Calculated properties

PBEsol run on wurtzite ZnS, -3.6% [112̄0] uniaxial strain, lateral dimensions fixed finished: electron effective mass = 0.18 m₀ [measured: unstrained ZnS (P63mc): electron mass 0.28 m_e (experimental value quoted from Madelung's 1992 compilation)]
PBEsol run on ScIn2AlO6 (R3) finished: calculated E_g^dir = 2.553 eV
r2SCAN run on fluorite ThO₂, under biaxial strain of +1% in the (001) plane finished: energy relative to the unstrained structure = 3.759 meV per atom, average in-plane stress (tensile positive) = 4.074 GPa
optB88-vdW run on Li₂W₂O₇ (P1̄) finished: calculated energy band gap = 3.55 eV [measured: band gap 4.03 eV (powder, UV-Vis diffuse reflectance)]
PET-OMat-S (machine-learned potential) run on Ag₅CuSn₂ (Pm), under biaxial strain of +1% in the (001) plane finished: volume per atom = 18.8 Å³ per atom
r2SCAN run on Li₂ZnOSe (P4/mmm), uniaxial [100] strain of +2.4% finished: calculated E_g^dir = 0.853 eV
PBE run on WNbVSi₆ (P2), -2.4% [001] uniaxial strain, lateral dimensions fixed finished: average nearest-neighbor distance ⟨d_NN⟩ = 2.509 Å, min. Nb–1NN distance = 2.574 Å, maximum first-shell Nb–neighbour separation r_max = 2.697 Å
PBE run on TaNbVN₃ (P3m1), 2 GPa finished: calculated energy band gap = 0.00 eV
PBE+rVV10L run on In4AlGaAs6 (C222) (remark: doubtful: it includes the strain energy of another functional's geometry) finished: formation energy from the elements = -0.24 eV/atom
LDA run on TlI (Cmcm) finished: calculated E_g^dir = 1.710 eV [measured: band gap 2.79 eV]
rSCAN run on Al3AgSn (Cm) finished: volume per atom = 18.7 Å³ per atom
HSE06@PBE run on AsB₃O₆ (C2), uniaxial [001] strain of +3% finished: calculated energy band gap = 5.94 eV
PW91 run on Ruddlesden-Popper Sr₂TiO₄ (I4/mmm), under biaxial strain of -1% in the (110) plane (remark: doubtful) finished: electron effective mass = 0.61 m₀
r2SCAN run on rock-salt TiN (Fm3̄m), same cell size and shape as GaN finished: mean density of states in a window of roughly ±0.2 eV centred on E_F = 0.401 states/eV per atom, average Fermi velocity = 7.384 10⁵ m/s, isotropic shear modulus μ (Hill approximation) = 204.9 GPa, Hill Young's modulus E_H = 503.6 GPa, C11 = 643.3 GPa, C12 = 142.3 GPa [measured: unstrained TiN (Fm-3m): Young's modulus 440 GPa; unstrained TiN (cubic, Fm-3m): shear modulus 192 GPa, C11 625 GPa, C12 165 GPa]
rigid-ion Morse (force field) run on Li₈TiO₆ (P6₃cm) finished: C44 = 41.48 GPa, VRH Poisson's ratio = 0.338, polycrystalline longitudinal sound velocity = 8.240 km/s, polycrystalline shear wave velocity = 4.077 km/s, Debye temperature from elastic wave velocities = 637.4 K
Stillinger-Weber (force field) run on Cd₄SeTe₃ (Pmm2), under biaxial strain of -1.5% in the (100) plane finished: volume per atom = 31.7 Å³ per atom
optB88-vdW run on Pt₂Pd₃Ge₂Sn₃ (P3m1) finished: volume per atom = 21.7 Å³ per atom
r2SCAN run on Ti₂SSe₃, atomically thin sheet, +0.75% in-plane uniaxial strain perpendicular to the shortest lattice vector finished: work function Φ = 5.42 eV
PBEsol run on SiO2 (Fd-3m), +1.2% uniaxial strain along [111] finished: lattice parameter a = 7.449 Å, mass density = 1.931 g/cm3, average nearest-neighbor distance ⟨d_NN⟩ = 1.612 Å, min. Si–1NN distance = 1.611 Å, maximum first-shell Si–neighbour separation r_max = 1.618 Å, mean ε_trans = -0.322 % [measured: unstrained SiO2 (high cristobalite, Fd-3m): a = 7.12 Å (high-temperature form); unstrained SiO2 (β-cristobalite, Fd-3m): density 2.21 g/cm³]
LAK run on TiCoNiAl (Pmmm) (remark: doubtful: it includes the strain energy of another functional's geometry) finished: formation energy from the elements = -0.36 eV/atom
rigid-ion Morse (force field) run on MgZnO2 (P3m1), -1.5% biaxial strain in the (0001) plane finished: energy relative to the unstrained structure = 4.002 meV per atom, average in-plane stress (tensile positive) = -3.645 GPa
r²SCAN+D3(BJ) run on Cd4S2SeTe (P3m1), P3m1 order with 30% unlike pairs (remark: doubtful: it includes the strain energy of another functional's geometry) finished: total energy with respect to the P3m1 configuration with 40% unlike-atom pairs = -0.906 meV per atom
PBE run on ZrTi₃O₈ (C222), uniaxial [001] strain of +2% finished: lattice parameter a = 5.403 Å, unit cell dimension b = 9.946 Å, length of lattice vector c = 5.566 Å, mass density = 4.029 g/cm3, average nearest-neighbor distance ⟨d_NN⟩ = 1.964 Å, min. O–1NN distance = 1.934 Å
PBE run on GdPt₃ (Pm3̄m) finished: calculated energy band gap = 0.00 eV